CuS2 (C2/m) by r2SCAN+rVV10 => mass density 4.31 g/cc, decomposition energy (negative if stable) 23 meV atom⁻¹, cohesive energy per atom 3.62 eV per atom, density of states at the Fermi energy 0.42 per eV per atom [measured: CuS2 (pyrite type, Pa-3): density 4.24 g/cm³]
Ba3Ag3Bi2Sb (P-6m2) by HSE06 => mean atomic volume 33.2 Å³ per atom
CsCrF4 (P-1) by r2SCAN+U => mean atomic volume 17.8 Å³ per atom [measured: CsCrF4 (P-62m): volume 17.28 Å³/atom (293 K, diffraction)]
RbCeSe4 (P4/nbm) by r2SCAN => mean atomic volume 30.0 Å³ per atom